First-principles data

Formula & Symmetry & Case & Method & Remark & Electronic permittivity & measured \\
\hline
scheelite-type EuO$_{4}$W & - & on the r2SCAN structure & r2SCAN with independent particles and HSE06's gap & - & 5.97 & electronic permittivity 3.24 (scheelite type) \\
ferroelectric LiNbO$_{3}$ & R3c, No. 161 & - & DFT (LDA) & - & 5.56 & electronic permittivity 4.5 (single crystal, at 1060 nm, square of refractive index at 1.06 um) \\
NiO & Fm-3m & on the r2SCAN+U structure & DFT-PBEsol & on the structure from r²SCAN+U & 21.2 & electronic permittivity 5.4 \\
cubic perovskite CoF$_{3}$Rb & - & on the r2SCAN+U structure & DFT-PBEsol & on the structure from r²SCAN+U & 3.36 & electronic permittivity 2.18 (infrared reflectivity fit) \\
BaO$_{9}$Ti$_{4}$ & Pmmn, No. 59 & on the r2SCAN+D4 structure & DFT-r2SCAN & - & 5.22 & - \\
Sr(N3)2 & Fddd & on the r2SCAN+D4 structure & DFT-r2SCAN & - & 2.84 & - \\
Li2SO4·H2O & P21 & - & revPBE & - & 2.15 & - \\
diamond-cubic Ge & - & - & HSE06+D3 & - & 14.8 & electronic permittivity 15.8 \\
antiferroelectric orthorhombic HfO$_{3}$Pb & - & - & PBE0 & - & 5.14 & - \\
MgO$_{5}$Te$_{2}$ & Pbcn, No. 60 & on the r2SCAN+D4 structure & DFT-r2SCAN & - & 4.20 & - \\
cubic ClNaO$_{3}$ & - & - & PBE0 & - & 2.20 & electronic permittivity 2.26 (square of refractive index, labelled sodium D line) \\
rock salt PbTe & - & on the r2SCAN+rVV10 structure & DFT-HSE06 & on the structure from r²SCAN+rVV10 & 22.1 & electronic permittivity 33.4 (5e+17 carriers per cm³, 300 K, p-type) \\